Formula, Space group, Case, Method, Result, lab value
yttrium chromate(V), I4₁/amd, -, r²SCAN+U, compression modulus 138 GPa, "bulk modulus = 136 GPa (zircon, powder, 300 K, high-pressure XRD)"
Ca2 O3 Sc1, P3̄m1, (011̄3) face, r²SCAN+rVV10, E_surf 1.05 J m-2, -